Computed values

[DFT-r2SCAN] tantalum niobium phosphide Ta2NbP3 [P3m1]: cell volume per atom = 19.7 Å3/atom
[DFT-PBEsol] Li3Bi [P63/mmc]: cell volume per atom = 20.5 Å3/atom
[MACE-MPA-0 (machine-learned potential)] In3Al3N2Sb4 [P3m1]: cell volume per atom = 25.6 Å3/atom
[PET-OMat-S (machine-learned potential)] In3GaTe2Se2 [F222]: cell volume per atom = 30.5 Å3/atom
[PET-OMAD-S+D3(BJ) (machine-learned potential)] lead zirconium nitride PbZrN2 [P3m1], under an applied pressure of 1.5 GPa: cell volume per atom = 18.0 Å3/atom
[DFT-PBEsol] vacancy-ordered double perovskite Cs2WCl6 (remark: doubtful): cell volume per atom = 29.5 Å3/atom [measured: volume = 29.87 Å³/atom (293 K, diffraction)]
[DFT-PBE] bismuth phosphide BiP3 [R-3m], under an applied pressure of 2 GPa: cell volume per atom = 23.2 Å3/atom
[DFT-PBEsol] Mg4S2SeTe [P3m1] (remark: doubtful): cell volume per atom = 25.8 Å3/atom